Calculated properties

We ran GGA-PBEsol on Sr₂Lu₂Cu₂Se₃S₃ in Cm (+3% uniaxial strain along [010]) and found that its calculated direct band gap is 1.317 eV. We ran GGA-PBEsol on ZnN₆ in C2 (+2% uniaxial strain along [100]) and found that its lowest zone-center optical phonon frequency (negative if imaginary) is 57.81 cm-1, its mean high-frequency relative permittivity is 3.074 and its direction-averaged n(0) is 1.753. We ran PBEsol+DMFT on barium cuprate in Cmcm and found that its max. long-lived d moment (PM state) is 0.783 μB and its instantaneous d-shell moment (maximum over sites) is 0.919 μB. We ran PET-OMat-S (machine-learned potential) on NaIrS₂ in R3m and found that its mean atomic volume is 18.4 Å^3/atom. When IrRhZnAl in F-43m (-1.6% biaxial strain in the (110) plane) is calculated with SevenNet-l3i5 (machine-learned potential), the mean atomic volume is 13.6 Å^3/atom. When W₄Mo in Fmmm (+2.4% uniaxial strain along [010]) is calculated with PET-OMAD-S (machine-learned potential), the mean atomic volume is 15.8 Å^3/atom. When Li₂Ca₂Br₃Cl₃ in P1 is calculated with optB88-vdW, the mean atomic volume is 25.7 Å^3/atom. When SrH2 in Fm-3m is calculated with r²SCAN, the mean atomic volume is 16.8 Å^3/atom. In experiments on SrH2 (Pnma), the volume is 14.93 Å³/atom (293 K, diffraction). We ran HSE on ZrV₄W in F-43m and found that its average DOS within approximately ±0.2 eV of the Fermi level is 1.075 states/eV per atom, its second-order elastic constant C11 is 179.4 GPa, its second-order elastic constant C12 is 221.9 GPa and its second-order elastic constant C44 is 28.92 GPa. We ran PET-OMAD-S (machine-learned potential) on Mg2Ga3AlO8 in R3m (-2.25% biaxial strain in the (0001) plane, other dimensions held) and found that its energy relative to the unstrained structure is 14.57 meV per atom and its average in-plane normal stress (+ tensile, − compressive) is -10.72 GPa. When MgZn₃Se₂Te₂ in Cm is calculated with GGA-PBEsol, the reciprocal of the direction-averaged inverse hole effective mass is 0.251 m_e, the Voigt–Reuss–Hill shear modulus is 21.02 GPa, the Young's modulus E in the Hill approximation is 55.50 GPa, the Poisson's ratio (Hill) is 0.320 and the polycrystalline longitudinal elastic wave velocity v_l is 3.975 km s⁻¹. When Nb₄Au₃ in P6/mmm is calculated with HSE (remark: doubtful), the average DOS within approximately ±0.2 eV of the Fermi level is 0.811 states/eV per atom.